Computed values

B4SeS3 in R-3m
functional: r²SCAN
calculated VBM–CBM gap: 2.5 eV

SiAs in Amm2, No. 38
functional: HSE
calculated VBM–CBM gap: 1.9 eV
lab value: SiAs (C2/m): band gap = 1.45 eV (powder, diffuse reflectance)

Zn3BeSe4 in P-43m
functional: HSE
calculated VBM–CBM gap: 2.9 eV

Tl6SCl4 in P4/mnc, No. 128
functional: G0W0 with spin-orbit coupling
calculated VBM–CBM gap: 2.5 eV

Pu2C3-type Y2C3
functional: GGA-PBE
calculated VBM–CBM gap: 0.0 eV
lab value: band gap = 0 eV (a metal, no gap)

ScAlCO in R-3m, No. 166
functional: r²SCAN+D4
calculated VBM–CBM gap: 0.6 eV

RbK2ScF6 in Fm-3m
functional: HSE
calculated VBM–CBM gap: 8.0 eV

V2CrC2 in Cmcm
functional: r²SCAN
calculated VBM–CBM gap: 0.0 eV

Na2LiNbF6 in P21/c, No. 14
functional: r²SCAN
calculated VBM–CBM gap: 0.9 eV

NaMnPd2O6 in C2, No. 5
functional: r²SCAN+U
calculated VBM–CBM gap: 0.6 eV

K2MnPdCl6 in P4/m, No. 83
functional: r²SCAN+U
calculated VBM–CBM gap: 1.2 eV

CoPS in Pmn21, No. 31
functional: HSE
calculated VBM–CBM gap: 1.2 eV
lab value: CoPS (pyrite-type derivative, tetragonal): band gap = 0.4 eV (298 K)

alpha-LiAlO2 in R-3m
functional: HSE
calculated VBM–CBM gap: 8.5 eV

CsTlSnTe3 in Cmcm, No. 63
functional: HSE
calculated VBM–CBM gap: 0.0 eV

HgO in I4/mmm
functional: r²SCAN+rVV10
calculated VBM–CBM gap: 0.0 eV
lab value: HgO (Pnma): band gap = 2.2 eV

Sr3NbN3 in Cmcm, No. 63
functional: HSE
calculated VBM–CBM gap: 1.6 eV

Rb2AgVSe4 in Fddd, No. 70
functional: HSE
calculated VBM–CBM gap: 2.0 eV

LiZr2Tc in Fm-3m, No. 225
functional: r²SCAN
calculated VBM–CBM gap: 0.0 eV

Rb2MoO4 in C2/m, No. 12
functional: r²SCAN+rVV10
calculated VBM–CBM gap: 4.9 eV

PtBrCl in Cm, No. 8
functional: r²SCAN+D4
calculated VBM–CBM gap: 1.1 eV

Na2LaZn2P3 in I4/mmm, No. 139
functional: HSE
calculated VBM–CBM gap: 0.5 eV

Re3Te4Br in P-1, No. 2
functional: HSE
calculated VBM–CBM gap: 0.9 eV

CsCaZnCl5 in C2/c
functional: HSE
calculated VBM–CBM gap: 6.2 eV

Sb2O3 in Ama2, No. 40
functional: GGA-PBE
calculated VBM–CBM gap: 3.5 eV
lab value: Sb2O3 (phase not stated): band gap = 4.2 eV

MnVO3 in P-1, No. 2
functional: r²SCAN+U+rVV10
calculated VBM–CBM gap: 0.9 eV

NaCuMnSe2 in P21/m, No. 11
functional: r²SCAN
calculated VBM–CBM gap: 1.0 eV

PbMgBr4 in C2/m, No. 12
functional: HSE
calculated VBM–CBM gap: 3.7 eV

Li3SCl in Pmc21, No. 26
functional: HSE
calculated VBM–CBM gap: 4.8 eV

NaC2N3 in R32, No. 155
functional: r²SCAN
calculated VBM–CBM gap: 2.7 eV

BeHCl in C2221, No. 20
functional: HSE
calculated VBM–CBM gap: 6.8 eV

L12 Mn3Sb in Pm-3m
functional: r²SCAN
calculated VBM–CBM gap: 0.0 eV

CsSmMnSe3 in Cmcm, No. 63
functional: r²SCAN+rVV10
remark: 4f levels left out
calculated VBM–CBM gap: 2.0 eV